{"formula": "A-type Y2O3", "xc": "PBEsol", "static relative permittivity": 19.5, "measured": "Y2O3 (cubic, Ia-3): static permittivity 15"}
{"formula": "eitelite Na2MgC2O6", "xc": "PBE", "static relative permittivity": 7.7}
{"formula": "LiCa4B3N6", "sg": "Im-3m", "xc": "PBEsol", "static relative permittivity": 14.3}
{"formula": "rock-salt NaCl", "sg": "Fm-3m", "xc": "PBE", "static relative permittivity": 6.3, "measured": "static permittivity 5.9"}